FeIn2S4 [P-3m1] by r2SCAN+rVV10 => incompressibility 40 GPa
monoclinic Zr2Ti2C3 [C2/m] by linear response in r2SCAN => electron-phonon mass enhancement parameter λ 0.28
Bi2WO6 [Pca21], (111) surface by DFT-r2SCAN => specific surface energy 0.67 J/m^2
cubic nickel oxide [Fm-3m] by DFT-r2SCAN => formation energy -1.17 eV atom⁻¹; vs experimental value: formation enthalpy = -239.7 kJ/mol (298 K, Kubaschewski thermochemical tables)